When RbAgZnS2 (P21/c) (temperature: 300) is calculated with r²SCAN+rVV10, the phonon thermal conductivity along the c axis at room temperature from r2SCAN Boltzmann transport calculations is 0.76 W/m-K.
We ran r²SCAN+rVV10 on PbPo (Fm-3m) (temperature: 300) and found that its phonon thermal conductivity along the c axis at room temperature from r2SCAN Boltzmann transport calculations is 1.77 W/m-K.
We ran r²SCAN on wolframite-type scandium tantalate (temperature: 300) and found that its phonon thermal conductivity along the c axis at room temperature from r2SCAN Boltzmann transport calculations is 12.03 W/m-K.
When praseodymium orthovanadate (I4$_{1}$/amd, tetragonal) is calculated with r²SCAN, the phonon thermal conductivity along the c axis at room temperature from r2SCAN Boltzmann transport calculations is 11.32 W/m-K.
When TmOCl (R-3m) (temperature: 300) is calculated with r²SCAN+rVV10, the phonon thermal conductivity along the c axis at room temperature from r2SCAN Boltzmann transport calculations is 1.42 W/m-K.
When Zn$_{2}$GaTaN$_{4}$ (I-4, tetragonal) (temperature: 300) is calculated with r²SCAN, the phonon thermal conductivity along the c axis at room temperature from r2SCAN Boltzmann transport calculations is 47.58 W/m-K.
We ran r²SCAN+rVV10 on Ba$_{2}$CaLaSb$_{3}$ (P3c1, trigonal) (temperature: 300) and found that its phonon thermal conductivity along the c axis at room temperature from r2SCAN Boltzmann transport calculations is 0.94 W/m-K.
In experiments on KCl (Fm-3m), the thermal conductivity is 7.1 W/(m K) (300 K). We ran r²SCAN+rVV10 on sylvite (potassium chloride) and found that its phonon thermal conductivity along the c axis at room temperature from r2SCAN Boltzmann transport calculations is 6.90 W/m-K.
When Mg$_{2}$VN$_{3}$ (Cmc2$_{1}$, orthorhombic) (temperature: 300, grain: 20) is calculated with r²SCAN, the phonon thermal conductivity along the c axis at room temperature from r2SCAN Boltzmann transport calculations is 36.50 W/m-K.
When SrTh(PO$_{4}$)$_{2}$ (P-1, triclinic) (temperature: 300) is calculated with r²SCAN, the phonon thermal conductivity along the c axis at room temperature from r2SCAN Boltzmann transport calculations is 2.60 W/m-K.
We ran r²SCAN on SrCd2As2 (P-3m1) (temperature: 300, grain: 50) and found that its phonon thermal conductivity along the c axis at room temperature from r2SCAN Boltzmann transport calculations is 2.38 W/m-K and its proportion of κ$_{lat}$ remaining with grain-boundary scattering in 50 nm grains at room temperature (r²SCAN meta-GGA) is 53 %.
We ran r²SCAN on BaSm2O4 (Pnma) (temperature: 300) and found that its phonon thermal conductivity along the c axis at room temperature from r2SCAN Boltzmann transport calculations is 2.51 W/m-K.
When CuTh$_{3}$PO$_{5}$ (P3m1, trigonal) (temperature: 300) is calculated with r²SCAN, the phonon thermal conductivity along the c axis at room temperature from r2SCAN Boltzmann transport calculations is 1.93 W/m-K.
When SrBi$_{2}$S$_{4}$ (Pnma, orthorhombic) (temperature: 300) is calculated with r²SCAN+rVV10, the phonon thermal conductivity along the c axis at room temperature from r2SCAN Boltzmann transport calculations is 0.68 W/m-K.
In experiments on BP (F-43m), the thermal conductivity is 350 W/(m K) (300 K). We ran r²SCAN on c-boron phosphide (temperature: 300) and found that its phonon thermal conductivity along the c axis at room temperature from r2SCAN Boltzmann transport calculations is 470.78 W/m-K.